compound & space group & system & theory & remark & result & observed \\
\hline
cotunnite HfO$_{2}$ & - & - & HSE06 hybrid DFT & - & formation energy per atom -3.51 eV per atom & HfO2 (phase not stated): formation enthalpy -1140 kJ/mol (293 K) \\
GdCu2Ge2 & I4/mmm & (100) surface, 4.0 Å film & HSE06 hybrid DFT & doubtful: it includes the strain energy of another functional's geometry & surface energy γ 1.42 J/m^2 & - \\
SnPt$_{4}$La$_{2}$Si$_{3}$ & C222 & - & DFT (PBEsol) & - & near-Fermi-level density of states (DOS, window half-width ≈ 0.4 eV) 0.519 states/eV per atom & - \\
L12 Ni$_{3}$V & - & - & HSE06 hybrid DFT & - & near-Fermi-level density of states (DOS, window half-width ≈ 0.4 eV) 0.536 states/eV per atom; spin polarization near the Fermi level 83.87 %; largest atomic spin magnetic moment 1.514 Bohr magnetons & - \\
wurtzite BP & P6$_{3}$mc & (10-10) surface, 16.5 Å thick film & DFT-LDA & - & ionization potential 5.10 eV & - \\
clausthalite (PbSe) & - & Pd-on-Pb substitution, 1 out of 16 & r2SCAN+rVV10 & doubtful: the moment doesn't fit the electron count, so bands are partly filled on this k-mesh & net magnetic moment of the simulation cell (spin only) 1.25 Bohr magnetons; largest atomic spin magnetic moment 0.682 Bohr magnetons & - \\
NiCaSiGe$_{2}$ & I4mm & (100) surface, 4.2 Å thick film & MACE-MPA-0 (machine-learned potential) & - & surface energy γ 0.74 J/m^2 & - \\
RhLa$_{3}$Se$_{2}$ & I4/mmm & - & PET-MAD-S 1.6 (machine-learned potential) & - & second-order elastic constant C$_{44}$ 23.69 GPa; Voigt-Reuss-Hill Poisson ratio ν$_{VRH}$ 0.299; longitudinal wave velocity of the polycrystalline aggregate 3.911 km s⁻¹; polycrystalline transverse sound velocity 2.093 km s⁻¹; Debye temperature from elastic wave velocities 229.9 K & - \\
Sn$_{4}$ZrS$_{10}$ & - & Cl-on-S substitution (site 2 of 5) in a sheet, 1 out of 20 & optB86b-vdW & doubtful: it includes the strain energy of another functional's geometry & substitution energy E$_{sub}$ -0.76 eV & - \\
ThSi2-type YSi2 & I41/amd & (110) surface, 5.5 Å film & HISS & doubtful: it includes the strain energy of another functional's geometry & surface energy γ 0.81 J/m^2 & - \\
Ga$_{2}$CuHf$_{2}$ & P4/mbm & (100) surface, 6.3 Å thick film & DFT (PBEsol) & doubtful & near-Fermi-level density of states (DOS, window half-width ≈ 0.2 eV) 0.794 states/eV per atom & - \\
Ti2VSi2Ge & Cmmm & - & PBEsol+DMFT & - & largest local d moment surviving at long times in the paramagnet 0.257 Bohr magnetons; largest instantaneous d-electron local moment 1.847 Bohr magnetons; mass enhancement m*/m 1.203 & - \\
Sn2SeSO10 & No. 5 & - & WC & - & atomic volume 13.9 Å3/atom & - \\
GaRu$_{3}$Sc$_{4}$ & R-3m & neutral Ru vacancy (8-fold site), 32-atom cell, chemical potentials of the pure elements & LAK & doubtful: it includes the strain energy of another functional's geometry & formation enthalpy 1.80 eV & - \\
NbRb$_{2}$SeCl$_{5}$ & I4mm & W-on-Nb substitution, 1 out of 4 & HSE06 hybrid DFT & doubtful & computed widest band gap in the vicinity of the Fermi level 1.853 eV & - \\
Ga$_{2}$Mn$_{2}$Sc$_{2}$C & C2/m & (010) surface, 4.9 Å thick film & HSE06 hybrid DFT & - & near-Fermi-level density of states (DOS, window half-width ≈ 0.2 eV) 0.324 states/eV per atom; spin polarization near the Fermi level 20.29 %; largest atomic spin magnetic moment 3.577 Bohr magnetons & - \\
CuRuYLa & - & (110)-oriented slab, thickness ~7 Å, Au replacing the outermost Cu atoms & HSE06 hybrid DFT & - & near-Fermi-level density of states (DOS, window half-width ≈ 0.2 eV) 0.573 states/eV per atom & - \\
Al$_{4}$CoSc$_{2}$Ge$_{2}$ & I4/mmm & (100) surface, 4.0 Å thick film & HISS & - & workfunction 4.05 eV & - \\
Co$_{2}$Ru$_{4}$NbTa & P4/mmm & neutral Ru vacancy, 32-atom cell, chemical potentials of the pure elements & r2SCAN meta-GGA & - & formation enthalpy 2.38 eV & - \\
full-Heusler AlFeCo$_{2}$ & - & - & r2SCAN+SOC & - & near-Fermi-level density of states (DOS, window half-width ≈ 0.4 eV) 0.360 states/eV per atom; largest atomic spin magnetic moment 2.907 Bohr magnetons; largest absolute orbital contribution to an atom's magnetic moment 0.039 Bohr magnetons & CoFe0.5Al0.5 (Pm-3m): ordered moment 2.68 μB (film, 10 nm, for Fe, 300 K, XMCD sum rules) \\
ordered Rb$_{0.5}$Li$_{0.5}$Br & Immm & (001) surface, 7.7 Å thick film & r2SCAN meta-GGA & - & ionization potential 6.45 eV & - \\
Ru$_{3}$OsTi$_{4}$Hf$_{8}$ & I4/mmm & - & SevenNet-l3i5 (machine-learned potential) & - & formation energy per atom -0.39 eV per atom & - \\
Cd$_{3}$Mg$_{2}$S$_{3}$Se$_{2}$ & R3m & (11-20) surface, 4.1 Å thick film & HSE06 hybrid DFT & - & computed electronic band gap 3.34 eV & - \\
Al$_{4}$Ni$_{2}$MoNb & P-4m2 & neutral Mo on the Al site (next to 4 Al, 2 Mo, 2 Nb and 4 Ni), 32-atom supercell & r2SCAN+rVV10 & - & near-Fermi-level density of states (DOS, window half-width ≈ 0.4 eV) 0.811 states/eV per atom & - \\